MACE-MPA-0 (machine-learned potential) gives Mg3HgO4 (space group Pmm2) a cell volume per atom of 12.9 Å3/atom.
GGA-PBEsol predicts that MoNi4 (space group I4/m) has a cell volume per atom of 11.2 Å3/atom. In the lab, MoNi4 (I4/m) shows a volume of 11.66 Å³/atom (diffraction).
GGA-PBEsol predicts that ZrAgAu (space group I4mm) has a cell volume per atom of 18.3 Å3/atom.
TM gives CdGaAlSSe3 (space group P1) (-1% (001) biaxial strain) a cell volume per atom of 24.3 Å3/atom.
PET-OMAD-S+D3(BJ) (machine-learned potential) gives TlZnInI2Br4 (space group C2) a cell volume per atom of 32.0 Å3/atom.
LDA predicts that CsCl-type KH (space group Pm-3m) (-1.2% biaxial strain in the (001) plane) has a cell volume per atom of 16.6 Å3/atom. In experiments on unstrained KH (Fm-3m), the volume is 23.15 Å³/atom (diffraction).
vdW-DF2 gives V2GaC (space group R3m) a cell volume per atom of 12.7 Å3/atom.
LDA gives zinc-blende InN a cell volume per atom of 15.0 Å3/atom. As measured, InN (P63mc) has a volume of 15.39 Å³/atom (diffraction).